First-principles data

Formula & Symmetry & System & Method & Remark & Result & measured \\
\hline
D022 titanium trialuminide & I4/mmm, #139 & - & DFT (LDA) & - & volume 15.2 Å³ per atom & - \\
Cu$_{2}$SbNi$_{3}$O$_{8}$ & P6$_{3}$mc, #186 & - & PBE+U & - & lattice constant a 5.949 Å; length of lattice vector c 9.902 Å & - \\
PbBi$_{2}$Se$_{4}$ & - & nanosheet, +3% uniaxial strain in its plane, at right angles to a shortest lattice vector & SCAN & - & IP 6.11 eV & - \\
MnP-type VAs & Pnma & +3% biaxial strain in the (010) plane & DFT-PBE & - & DOS near E$_{F}$ (about ±0.2 eV) 0.634 states/eV per atom; energy difference ΔE with respect to the unstrained lattice 20.64 meV atom⁻¹; average in-plane stress (tensile positive) 6.913 GPa & - \\
ScNbO$_{4}$ (scandium niobate) & Cmmm, #65 & - & DFT-HSE06 & - & computed smallest direct gap 3.580 eV & ScNbO4 (P2/c): optical gap 4.8 eV (from a fit with excitons, not a Tauc plot, at room temperature, by diffuse reflectance, on a powder) \\
MnCo2 & P-3m1 & - & MEAM (force field) & - & volume 11.3 Å³ per atom & - \\
ScTaB$_{2}$ & Pmn2$_{1}$, #31 & +1.5% uniaxial strain along [010] & DFT-PBEsol & - & lattice constant a 3.128 Å; b lattice parameter 6.527 Å; length of lattice vector c 4.687 Å; volumetric mass density 8.590 g/cc; average nearest-neighbour interatomic distance 2.143 Å; smallest first-neighbour distance of tantalum 2.391 Å & - \\
SnHfS4 & P-3m1 & - & rev-vdW-DF2 & without LO-TO splitting & top zone-centre optical mode 344 cm-1 & - \\
ordered MgSn$_{0.5}$Si$_{0.5}$N$_{2}$ & I$\bar{4}$, #82 & -3% biaxial strain in the (001) plane & DFT-PBEsol & - & out-of-plane strain ε$_{⊥}$ for the (001) orientation 3.959 % & - \\
ordered Hf$_{0.5}$Zr$_{0.5}$Si$_{0.5}$Ge$_{0.5}$Te$_{4}$ & - & nanosheet, on the lattice of HfTiSiGeTe8 & DFT-PBE & doubtful & IP 4.59 eV & - \\
Li3Fe4NbO8 & C2/m & - & DFT-r2SCAN & - & maximum local spin moment 3.650 μ_B & - \\
NbP (niobium phosphide) & I4$_{1}$md, #109 & - & PET-OMat-S (machine-learned potential) & - & volume 16.2 Å³ per atom & - \\